First-principles data

| crystal | space group | system | theory | remark | result | measured |
|---|---|---|---|---|---|---|
| paraelectric LiNbO3 | R-3c, No. 167 | - | SevenNet-l3i5 (machine-learned potential) | - | elastic tensor component C44 87.34 GPa; Voigt-Reuss-Hill Poisson ratio ν_VRH 0.263; aggregate compressional wave velocity VP 7.522 km/s; polycrystalline shear wave velocity 4.268 km/s; θD from the mean sound velocity 632.5 K | LiNbO3 (R3c): longitudinal speed of sound 6.6 km/s (single crystal), Debye temperature 572.2 K (298 K, from elastic constants, Hill average from single-crystal elastic constants, ultrasonic pulse); LiNbO3 (trigonal, R3c): Poisson's ratio 0.258 (single crystal, 293 K, Hill average of single-crystal constants, adiabatic, resonance), transverse speed of sound 3.777 km/s (single crystal, 293 K, Hill average of single-crystal constants, adiabatic, resonance) |
| tetragonal Ni3Cu5 | P4mm, No. 99 | uniaxial [110] strain of +2%, laterally clamped | EAM (force field) | - | E_strained − E_unstrained 3.296 meV atom⁻¹; uniaxial stress (+ tensile, − compressive) 4.370 GPa | - |
| tetragonal Ni5Al4Ge | P4/mmm, No. 123 | - | MACE-MPA-0 (machine-learned potential) | - | formation energy per atom -0.54 eV/atom | - |
| cubic ZrPdAuTl | F-43m, No. 216 | - | PET-OMat-S (machine-learned potential) | - | V/N 19.5 Å³/atom | - |
| triclinic C10H10FeN4O10 | P-1, No. 2 | - | rVV10 | - | electron effective mass 5.16 mₑ | - |
| K2ScH5 | P4/mmm | - | r2SCAN | - | mh* (harmonic average over directions) 2.568 mₑ; G_Hill 9.38 GPa; modulus of elasticity (Hill average) 23.44 GPa; elastic tensor component C11 30.66 GPa; elastic tensor component C12 2.27 GPa | - |
| monoclinic AlVSe4 | P2/m, No. 10 | - | rev-vdW-DF2 | - | net magnetic moment μ 0.03 μ_B/atom | - |
| SnBr2 | Pnma | +1.5% uniaxial strain along [001] | rev-vdW-DF2 | - | electron effective mass 0.55 mₑ | - |
| Ti3Te4 | C2/m | at 1.5 GPa | GAM | - | density of states within about 0.2 eV of the Fermi energy 0.833 states/eV per atom | - |
| tetragonal CO2 | P42/mnm, No. 136 | pressure: 0.5 GPa | rVV10 | - | electron effective mass 0.72 mₑ | - |
| Cd3ZnSSe3 | P3m1 | +0.75% uniaxial strain along [1-100] | HSE06 | - | calculated minimum direct band gap 1.552 eV; E_strained − E_unstrained 0.162 meV atom⁻¹; uniaxial stress (+ tensile, − compressive) 0.340 GPa | - |
| Ni3Ag5 | Cmmm | spins ferromagnetic | r2SCAN | doubtful: it includes the strain energy of another functional's geometry | formation energy per atom 0.28 eV/atom | - |
| Cr3Si-type V3Ge | - | - | MACE-MPA-0 (machine-learned potential) | - | V/N 13.1 Å³/atom | volume 13.65 Å³/atom (diffraction) |
| tetragonal BaMg2LaFe | P4/mmm, No. 123 | (001)-plane biaxial strain: -1% | HSE06 | - | calculated electronic band gap 0.00 eV | - |
| Au2Se | P-3m1 | - | HSE06 | - | density of states within about 0.2 eV of the Fermi energy 0.459 states/eV per atom; average Fermi velocity 9.450 10⁵ m/s | - |
| orthorhombic CoPdSi2 | Pmc21, No. 26 | lattice parameters set to PtPdSi2 values | LAK | - | calculated electronic band gap 0.00 eV | - |